Simulation summary

LAK run on monoclinic rhodium silicide (RhSi) in P21/c, No. 14 finished: V/N = 13.5 Å3/atom [measured: volume 13.04 Å³/atom (diffraction)]
rVV10 run on modified-fluorite ruthenium oxide finished: V/N = 9.9 Å3/atom [measured: RuO2 (P42/mnm): volume 10.45 Å³/atom (diffraction)]
optB86b-vdW run on tetragonal Zr2Ga in I4/mcm, No. 140 finished: V/N = 20.0 Å3/atom [measured: volume 20.39 Å³/atom (diffraction)]
B3LYP run on chalcopyrite copper indium telluride finished: V/N = 32.4 Å3/atom [measured: volume 29.33 Å³/atom (diffraction)]
PBE+D3 run on alpha-Sb5O7I finished: V/N = 18.8 Å3/atom [measured: volume 19.20 Å³/atom (diffraction)]
LAK run on uvarovite garnet Ca3Cr2Si3O12 finished: V/N = 11.0 Å3/atom [measured: volume 10.79 Å³/atom (diffraction)]
AM05 run on L12 LaPd3 finished: V/N = 17.8 Å3/atom [measured: volume 18.85 Å³/atom (diffraction)]
revPBE run on γ-InSe in R3m (remark: it relaxed far from the starting structure) finished: V/N = 41.8 Å3/atom